Computed values

crystal  symmetry  theory  remark  result  experimental value
HgGdNaF<sub>6</sub>  No. 143  DFT-r2SCAN  the magnetic order is undecided  largest local moment 6.88 μ_B; saturation magnetization 0.72 T; min(E<sub>non</sub>-FM) − E<sub>FM</sub> 0.0 meV per magnetic atom  -
NaClO4·H2O  C2/c  r²SCAN+rVV10  -  ρ 2.22 g/cm3; E<sub>compound</sub> − E<sub>competing</sub> phases 37 meV per atom; cohesive energy of the solid 3.20 eV per atom  NaClO4(H2O)1 (phase not stated): density = 2.02 g/cm³ (hexagonal)
Re<sub>3</sub>VC  No. 194  DFT-r2SCAN  -  net magnetic moment μ 0.00 μB/atom  -
BaSi<sub>7</sub>P<sub>10</sub>  No. 1  DFT-r2SCAN  -  B<sub>0</sub> 59 GPa  -
NiTa<sub>2</sub>  No. 180  DFT-PBE  -  ρ 14.77 g/cm3; E<sub>compound</sub> − E<sub>competing</sub> phases 19 meV per atom; cohesive energy of the solid 7.24 eV per atom; Fermi-level density of states 0.94 per eV per atom  -
ZrU<sub>3</sub>P<sub>2</sub>N<sub>4</sub>  No. 164  DFT-r2SCAN  -  largest local moment 1.07 μ_B; saturation magnetization 0.00 T; magnitude of the spin polarization at the Fermi level 0.0 %; min(E<sub>non</sub>-FM) − E<sub>FM</sub> -6 meV per magnetic atom  -
Li<sub>3</sub>ScB<sub>2</sub>O<sub>6</sub>  No. 14  diffusion Monte Carlo on cohesion (with LDA's fixed nodes)  -  diffusion Monte Carlo cohesive energy 5.97 eV per atom  -
Cs2TeO3  P31m  a fit to the RPA's screening (on r²SCAN's bands)  -  range-separation parameter 1.28 Å⁻¹  -
rock-salt tin monotelluride  -  DFT-r2SCAN  -  average volume per atom 32.3 Å^3/atom  volume = 31.55 Å³/atom (diffraction)
symclosene (C<sub>3</sub>O<sub>3</sub>N<sub>3</sub>Cl<sub>3</sub>)  No. 1  r²SCAN+D4  -  net magnetic moment μ 0.00 μB/atom  -
Sn<sub>3</sub>PtBa  No. 107  linear response in PBEsol  -  total EPC strength 0.32  -
LiLuPtGa  F-43m  DFT-r2SCAN  -  average volume per atom 16.8 Å^3/atom  -
potassium hexachloromanganate(IV) (K<sub>2</sub>MnCl<sub>6</sub>)  No. 225  DFT-PBE  -  average volume per atom 27.0 Å^3/atom  volume = 24.92 Å³/atom (diffraction)
In<sub>2</sub>Ca<sub>3</sub>P<sub>4</sub>  No. 58  DFT-r2SCAN  -  ρ 3.64 g/cm3; E<sub>compound</sub> − E<sub>competing</sub> phases -11 meV per atom; cohesive energy of the solid 3.75 eV per atom  -
Rb2GeTe5  I4/mcm  DFT-HSE06  -  B (HSE06) 15 GPa; G<sub>HSE06</sub> 9 GPa; elastic modulus E at the HSE06 level 22 GPa  -
CsNaRu2O6  P-31m  r²SCAN+rVV10  -  ρ 4.60 g/cm3; E<sub>compound</sub> − E<sub>competing</sub> phases 20 meV per atom; cohesive energy of the solid 4.66 eV per atom  -